DFT results

crystal; space group; case; functional; volume [Å³/atom]; experiment
trigonal gallium aluminum nitride (Ga2AlN3); P3m1; (0001) in-plane biaxial strain of -1.5%; SevenNet-l3i5+D3(BJ) (machine-learned potential); 10.9; -
tetragonal YGe2TaO8; I-4m2; -; PBE; 12.2; -
spinel Ga2CuO4; Fd-3m; -; PBEsol; 10.3; -
ThAl2; P6/mmm; +2.4% uniaxial strain along [0001]; PBEsol; 23.0; unstrained ThAl2 (P6/mmm): volume = 23.13 Å³/atom (diffraction)
Hf7NbN8; C2/m; -; rSCAN; 11.4; -
orthorhombic strontium tin sulfide (SrSnS3); Amm2; at p = 3 GPa; PET-OMat-S (machine-learned potential); 24.3; -
monoclinic Ni6Pt2GeSi7; Pm; (001) in-plane biaxial strain of -2%; SevenNet-0 (machine-learned potential); 13.0; -
monoclinic ordered W0.5Mo1.5N; C2/m; -; SevenNet-l3i5 (machine-learned potential); 12.2; -
rhombohedral HfTi3CN3; R3m; (0001) in-plane biaxial strain of +1%; PBE; 10.5; -
SnGeSi4O12; C2; +1% biaxial strain in the (001) plane; PBE; 14.5; -
cubic ZrTiSrBaO6; F-43m; -; PBE; 13.8; -
tetragonal tungsten nitride (WN); I4/mmm; -; LDA; 11.4; WN (P-6m2): volume = 10.23 Å³/atom (diffraction)